DFT results

crystal & space group & system & theory & remark & highest-frequency Γ mode without LO–TO splitting [cm^-1] & measured \\
\hline
indium(III) antimonide & - & under an applied pressure of 3 GPa & DFT-PBEsol & without LO-TO splitting & 188 & InSb (zinc blende, F-43m) at ambient pressure: highest zone-centre phonon 180 cm⁻¹ (Raman spectroscopy) \\
TaCr2Mn & F-43m, cubic & - & MACE-MPA-0 (machine-learned potential) & without LO-TO splitting & 278 & - \\
Hf4CoAl & I422, tetragonal & - & PET-OMat-S (machine-learned potential) & without LO-TO splitting & 341 & - \\
YAg5As & P4/mmm & - & MACE-MPA-0 (machine-learned potential) & without LO-TO splitting & 135 & - \\
PdPt3Zn4 & P4/mmm, tetragonal & - & DFT-HSE06 & without LO-TO splitting & 213 & - \\
lanthanum ditelluride & C2/m, monoclinic & uniaxial ε_[100] = +1.5%, ε⊥ = 0 & DFT-PBEsol & without LO-TO splitting & 148 & - \\
Ta2MoNi & P4/mmm, tetragonal & - & PET-OMat-S (machine-learned potential) & without LO-TO splitting & 242 & - \\
Tl2WO4 & I-42m & - & HSE12 & without LO-TO splitting & 960 & - \\
MoPtS2Te2 & P3m1, trigonal & - & rVV10 & without LO-TO splitting & 265 & - \\
silicon dioxide & I-42d, tetragonal & - & r2SCAN+D3(BJ) & without LO-TO splitting & 1121 & SiO2 (P42/mnm): highest zone-centre phonon 966.2 cm⁻¹ (Raman) \\
AgAl4 & R-3m, rhombohedral & - & DFT-r2SCAN & without LO-TO splitting & 329 & - \\
RbLi2AsBr6 & R-3, rhombohedral & - & PET-OMAD-S (machine-learned potential) & without LO-TO splitting & 288 & - \\
Sn4SSe2Te & P4/mmm & - & DFT-PBEsol & without LO-TO splitting & 169 & - \\
Zr2ZnAl & I4/mmm, tetragonal & - & AM05 & without LO-TO splitting & 322 & - \\
YAuNi & Imma, orthorhombic & - & DFT-HSE06 & without LO-TO splitting & 240 & - \\
NaPt2Se3 & R-3m, rhombohedral & - & DFT-HSE06 & without LO-TO splitting & 236 & - \\